Calculated properties

Calculations on SnVZr in I4/mmm with GGA-PBEsol yield a volume of 19 Å³/atom.
Calculations on ordered MgAl0.5Ga0.5AsO in Pc with LDA yield a volume of 16 Å³/atom.
As measured, Cu3SbS4 (I-42m) has a volume of 19.55 Å³/atom (diffraction). Calculations on Cu3SbS4 in P-43m with HISS yield a volume of 19 Å³/atom.
With PET-OMAD-S (machine-learned potential), we obtain for Sc2RuIr in P4/mmm a volume of 16 Å³/atom.